TlVF6 (R-3): calculated and measured properties

Lattice constant a
- calculated, GGA-PBEsol: 5.576 Å
- lab: 7.53 Å (powder XRD)